Computed values

With GGA-PBEsol, we obtain for tetragonal SnTiBa2O6 (space group P4/mmm, No. 123) a calculated bandgap of 1.71 eV.
With HSEsol, we obtain for tetragonal Bi2O2Se (space group I4/mmm, No. 139) (+0.75% uniaxial strain along [001]) a calculated bandgap of 1.01 eV.
Calculations on cubic Ag2O (space group Pn-3m) with r²SCAN yield a calculated bandgap of 0.29 eV. Experimentally, it has a band gap of 1.2 eV (approximate value).
With HSE06@PBE, we obtain for MgZnTe2 (space group P3m1) (+3% biaxial strain in the (11-20) plane) a calculated bandgap of 1.86 eV.
With GGA-PBE, we obtain for Fe2Ni3 (space group R-3m) (-0.75% biaxial strain in the (0001) plane) a calculated bandgap of 0.00 eV.
Calculations on bromellite (BeO) (+1% uniaxial strain along [11-20]) with HSE06@PBE yield a calculated bandgap of 9.42 eV. As measured, unstrained BeO (wurtzite, P63mc) has a band gap of 10.6 eV.
Calculations on Mn2FeTe3 (space group R-3c) (at 4 GPa) with revPBE yield a calculated bandgap of 0.00 eV.
Calculations on trigonal TiSiO4 (space group P-3m1, No. 164) (on the lattice of HfSiO4) with PBE0 yield a calculated bandgap of 4.73 eV.